Simulation summary

Compound	Symmetry	Case	Functional	Remark	Calculated band gap E_g [eV]	measured
rhombohedral Sc2O3	R-3c	-	DFT-HSE06	-	6.04	Sc2O3 (cubic, Ia-3): band gap = 6.0 eV
cubic Be3MgSe4	P-43m	+3% biaxial strain parallel to (001), zero out-of-plane strain	B1WC	-	3.51	-
tetragonal Cu5Ru3Ta8	P4mm	-	optB86b-vdW	-	0.00	-
MgLi2SiTe4	I-42m	-	HSEsol	-	2.21	-
monoclinic Al5Ni2Ru3	P2/m	biaxially strained by +0.75% in the (001) plane	LAK	-	0.00	-
monoclinic SnCdCu2SeTe3	Cm	uniaxial [100] strain of -2%	DFT-HSE06	-	0.57	-
rhombohedral CsIO3	R3m	-	HSE06@PBE	-	4.18	band gap = 4.2 eV (powder)
rhombohedral B2AsBi	R3m	-	M08-HX	doubtful	2.64	-
C6H7BrO3	P1	-	TPSSh	-	5.77	-
Ag9Li	Pmmm	-	optB88-vdW	-	0.00	-
V2MoO8	Cmm2	-1% biaxial strain in the (010) plane	DFT-HSE06	-	2.02	-
WC-type NbN	P-6m2	+1.5% shear strain between [11-20] and [1-100]	DFT-HSE06	-	0.00	unstrained NbN (Fm-3m): band gap = 0 eV (a metal, no gap)